r2SCAN gives NaHg (P4/mmm) a calculated electronic band gap of 0.0 eV.
r2SCAN predicts that Mg₂Ga₂O₅ (C2/m) (remark: or more) has a mh* along the heaviest direction of 50 mₑ.
r²SCAN+rVV10 predicts that AuGaCl4 (Cmcm) has a ρ of 4.21 g cm⁻³, a decomposition energy ΔEd (compound minus competing phases) of 57 meV per atom and an atomization energy per atom of 2.97 eV per atom.
r²SCAN+rVV10 with independent particles and HSE06's gap, where absorption reaches 1 per μm gives Ba₂OTe (P4/nmm) an optical absorption edge taken at α = 1 μm⁻¹ of 2.84 eV.
r²SCAN+rVV10 gives Ca(IO3)2 (P21/c) a formation energy of -1.1 eV per atom. As measured, Ca(IO3)2 (lautarite, P21/c) has a formation enthalpy of -1003 kJ/mol (298.15 K).
r²SCAN+rVV10 gives Tl2CaO2 (R-3m) a total magnetic moment per atom of 0.0 μB per atom.
r2SCAN predicts that LaNbO₄ (lanthanum niobate) (P2₁) has a calculated electronic band gap of 3.5 eV. Experimentally, LaNbO4 (monoclinic fergusonite, C2/c) has a band gap of 4.35 eV (powder, UV-vis diffuse reflectance).
HSE06 predicts that Na₂TiO₃ (C2/m) has a high-frequency relative permittivity of 3.36, a lowest Γ-point optical vibrational wavenumber of 62 1/cm, a highest phonon frequency at Γ with the non-analytical term correction of 871 1/cm, a birefringence in the static limit of 6.73 and a lowest polar transverse optical phonon frequency ωTO of 62 1/cm.
r²SCAN+rVV10 gives SnO (tin monoxide) (Pmn2₁) a volume per atom of 19 Å³/atom. Experimentally, SnO (P4/nmm) has a volume of 17.48 Å³/atom (diffraction).
r2SCAN gives La₂YbRh₂ (Cmmm) a volume per atom of 27 Å³/atom.
r2SCAN gives Cu₄Zr₃Te₈ (P3m1) a formation energy of -0.6 eV per atom.
HSE06 predicts that alpha-rhodium(III) oxide has a formation energy of -0.9 eV per atom. In the lab, Rh2O3 (phase not stated) shows a formation enthalpy of -382.39 kJ/mol, or -0.79263 eV/atom (298 K).
rev-vdW-DF2 predicts that PdBrCl (P2₁) has a ρ of 5.12 g cm⁻³ and a decomposition energy ΔEd (compound minus competing phases) of 10 meV per atom.
r2SCAN predicts that ZrNbTc₂ (Fm3̄m) has a formation energy of -0.4 eV per atom.
r²SCAN+rVV10 gives Li₇Pt₄Bi₄ (P4̄3m) a total magnetic moment per atom of 0.0 μB per atom.
r²SCAN+rVV10 gives CaBeC (Pnma) a lowest Γ-point optical vibrational wavenumber of 26 1/cm and a highest phonon frequency at Γ with the non-analytical term correction of 862 1/cm.